Computed values

## Cd1 S1 Se1 Zn1 (P3m1, No. 156), +2.4% uniaxial strain along [0001]
HSEsol results
calculated band gap E<sub>g</sub>: 1.45 eV
lab value: Cd0.5Zn0.5S0.5Se0.5 (wurtzite, P63mc): band gap = 2.45 eV (film, 300 K, optical transmission)

## Al1 O4 Ta1 (P-4m2, No. 115), at 12 GPa
GGA-PBE results
calculated band gap E<sub>g</sub>: 3.12 eV

## Co1 W1 (P-6m2, No. 187)
SCAN results
calculated band gap E<sub>g</sub>: 0.00 eV

## Ti4MgZnS8 (F-43m)
WC results
calculated band gap E<sub>g</sub>: 0.00 eV

## Mg1 O4 Sn2 Zn1 (P4mm, No. 99)
HSE06@PBE results
calculated band gap E<sub>g</sub>: 1.93 eV

## Cd3 Mg1 O4 (Amm2, No. 38)
revTPSS results
calculated band gap E<sub>g</sub>: 0.32 eV

## Cu2 Ga1 O4 Sc1 (P-3m1, No. 164), on the lattice of ScCu2InO4
HSE03 results
calculated band gap E<sub>g</sub>: 1.86 eV

## GeSn2ZnO4 (Imm2), at 3 GPa
HSE06@PBE results
calculated band gap E<sub>g</sub>: 1.57 eV

## Al1 I4 Li1 (I4<sub>1</sub>md, No. 109)
LDA results
calculated band gap E<sub>g</sub>: 0.94 eV

## β-LiPb
r²SCAN+D3(BJ) results
calculated band gap E<sub>g</sub>: 0.00 eV

## Mn1 O6 Se2 (P2<sub>1</sub>/c, No. 14), +3% uniaxial strain along [001], other dimensions held
WC results
calculated band gap E<sub>g</sub>: 1.29 eV

## Te2 W1, two-dimensional crystal, +1.6% uniaxial strain in its plane, at right angles to a shortest lattice vector, other dimensions held
HSE06@PBE results
calculated band gap E<sub>g</sub>: 1.55 eV

## HfCrC2 (P4/mmm)
GGA-PBE results
remark: not the ground state; doubtful: the cell isn't fully relaxed
calculated band gap E<sub>g</sub>: 0.00 eV

## SnSi2O6 (C2)
WC results
calculated band gap E<sub>g</sub>: 3.02 eV

## Ba3ZrTi2O9 (P4/mmm)
GGA-PBE results
calculated band gap E<sub>g</sub>: 1.76 eV

## Ge3 Sc2 Se6 (R3m, No. 160)
rev-vdW-DF2 results
calculated band gap E<sub>g</sub>: 0.00 eV

## Hf1 S2 Se2 Sn1 (P3m1, No. 156), at 2 GPa
PBE0@PBE results
calculated band gap E<sub>g</sub>: 1.94 eV

## As2 Ni1 (C2/c, No. 15), +3% uniaxial strain along [001], other dimensions held
GGA-PBEsol results
remark: doubtful: the gap is so narrow that the bands may be crossed or inverted
calculated band gap E<sub>g</sub>: 0.07 eV
lab value: unstrained As2 Ni1 (β, rammelsbergite, marcasite type, Pnnm): band gap = 0.05 eV (ceramic, approximate thermal gap from 400-500 K data, sintered sample, resistivity versus temperature)

## B1 NbC
GGA-PBE results
calculated band gap E<sub>g</sub>: 0.00 eV
lab value: band gap = 0 eV (a metal, no gap)

## Hf2 N5 Nb3 (R-3m, No. 166), at 20 GPa
GGA-PBEsol results
calculated band gap E<sub>g</sub>: 0.00 eV

## A-type Y<sub>2</sub>O<sub>3</sub>
GW (G₀W₀@PBE) results
calculated band gap E<sub>g</sub>: 5.86 eV
lab value: Y2O3 (cubic, Ia-3): band gap = 5.6 eV

## Hf2 S4 Se3 Te1 Ti2, two-dimensional crystal, +1.5% uniaxial strain along a shortest lattice vector
HSE results
calculated band gap E<sub>g</sub>: 0.73 eV

## Cl3 Cs1 Ti1 (P6<sub>3</sub>/mmc, No. 194)
GGA-PBE results
calculated band gap E<sub>g</sub>: 0.00 eV

## Al1 Ga1 N4 Y2 (P2/m, No. 10)
HSE results
calculated band gap E<sub>g</sub>: 2.18 eV

## As2 Ba4 O1 (I4/mmm, No. 139), on the lattice of Sr4As2O
GGA-PBE results
calculated band gap E<sub>g</sub>: 0.22 eV

## Al1 In3 N4 (Cm, No. 8), -0.75% biaxial strain in the (010) plane
HSE results
calculated band gap E<sub>g</sub>: 1.52 eV

## Hf1 O9 Sr3 Ti1 Zr1 (Amm2, No. 38), +0.75% biaxial strain in the (100) plane
r²SCAN results
calculated band gap E<sub>g</sub>: 3.00 eV

## ε-InSe
HSE06@PBE results
calculated band gap E<sub>g</sub>: 0.89 eV
lab value: band gap = 1.31 eV (4 K, near-band-edge photoluminescence peak)

## wurtzite SiC, started as wurtzite
SCAN results
calculated band gap E<sub>g</sub>: 2.65 eV
lab value: band gap = 3.3 eV (2H, 298 K, indirect, approximate)

## Ge1 N8 Si4 Zr1 (Pm, No. 6), +3% uniaxial strain along [001], other dimensions held
GFN1-xTB (tight binding) results
calculated band gap E<sub>g</sub>: 1.82 eV

## In4 S1 Se1 Te2 (P3m1, No. 156), -1.5% biaxial strain in the (0001) plane, other dimensions held
HSE results
calculated band gap E<sub>g</sub>: 0.75 eV

## rock-salt LaN (Fm-3m, No. 225), -2.4% uniaxial strain along [001]
revPBE results
calculated band gap E<sub>g</sub>: 0.00 eV